{"compound": "monoclinic BaMn₂Si₂O₇", "space_group": "C2/c", "method": "r2SCAN+U", "atomic volume [Å3/atom]": 14}
{"compound": "tetragonal Zn₂SnGeN₄", "space_group": "I4̄", "method": "hybrid DFT (HSE06)", "atomic volume [Å3/atom]": 12}
{"compound": "ErPdTl", "space_group": "P-62m", "method": "DFT (r2SCAN)", "atomic volume [Å3/atom]": 21, "experiment": "volume 21.24 Å³/atom (diffraction)"}
{"compound": "half-Heusler HoNiBi", "method": "DFT (r2SCAN)", "atomic volume [Å3/atom]": 22}
{"compound": "orthorhombic MoGe₂", "method": "DFT-PBEsol", "atomic volume [Å3/atom]": 15, "experiment": "volume 15.65 Å³/atom (diffraction)"}
{"compound": "Sr7MgTi12O32", "space_group": "Cm", "method": "hybrid DFT (HSE06)", "atomic volume [Å3/atom]": 13}
{"compound": "orthorhombic Sc₃Mg₂Os", "space_group": "Cmmm", "method": "DFT (r2SCAN)", "atomic volume [Å3/atom]": 21}
{"compound": "hexagonal Y₁₀OsAl₃", "space_group": "P6₃/mmc", "method": "DFT (r2SCAN)", "atomic volume [Å3/atom]": 28}
{"compound": "hexagonal HfNiAl", "space_group": "P6̄2m", "method": "DFT (r2SCAN)", "atomic volume [Å3/atom]": 15}
{"compound": "hexagonal Zr₅PdSb₃", "space_group": "P6₃/mcm", "system": "spin polarisation off", "method": "DFT (r2SCAN)", "atomic volume [Å3/atom]": 21}
{"compound": "Cu32Cd15ZnO64", "space_group": "I-4", "method": "r2SCAN+U", "atomic volume [Å3/atom]": 11}
{"compound": "monoclinic Li₁₂Pa₃NbSe₁₆", "space_group": "C2", "method": "DFT (r2SCAN)", "atomic volume [Å3/atom]": 22}